DFT results

wurtzite MgS [P63mc]
functional: HSE06
theoretical min. direct gap: 4.53 eV
crystal density: 2.06 g cm⁻³
observed: MgS (cubic, Fm-3m): density = 2.68 g/cm³ (298 K)

CoVO₃ [Cmcm, no. 63]
functional: HSE06
theoretical min. direct gap: 3.48 eV

SrZr₂N₂Br₄ [P2₁/m, no. 11]
functional: r²SCAN+rVV10
theoretical band gap: 2.11 eV

V₂BO₄ [Fd-3m, no. 227]
functional: r²SCAN+U
site magnetic moment (max.): 1.69 μ_B
net magnetization: 0.00 T
magnitude of the spin polarization at the Fermi level: 0.0 %
FM stabilisation energy against the most favourable competing order: -335 meV per magnetic atom

La₂CrO₂Br₄ [P-1, no. 2]
functional: r²SCAN+U
site magnetic moment (max.): 3.03 μ_B
net magnetization: 0.00 T
FM stabilisation energy against the most favourable competing order: -3 meV per magnetic atom

TlSn2IrS6 [C2/m]
functional: r²SCAN+rVV10
negative of the reaction energy for O₂ uptake: 4.15 eV per molecule
gravimetric O₂ uptake in the first step: 5.8 %

triiron silicide (Fe₃Si) [Pm-3m, no. 221], double counting: fixed, kelvin: 1200
functional: PBEsol+DMFT at 1200 K with a fixed double counting, paramagnetic
theoretical paramagnetic-phase band gap from dynamical mean-field theory: 0.0 eV
DMFT mass renormalization: 2.6
DMFT electronic specific heat coefficient per formula unit: 66.5 mJ/(mol K²)
maximum persistent local magnetic moment along one axis in the paramagnetic state (DMFT): 1.6 μ_B
largest DMFT instantaneous on-site magnetic moment (z component): 2.17 μ_B
observed: Fe3Si (Fm-3m): band gap = 0 eV (metallic, no gap)

LiV₂O₅ [P4/nmm, no. 129]
functional: r²SCAN+U
volume: 13.3 Å³ per atom
observed: LiV2O5 (Cmcm): volume = 12.53 Å³/atom (diffraction)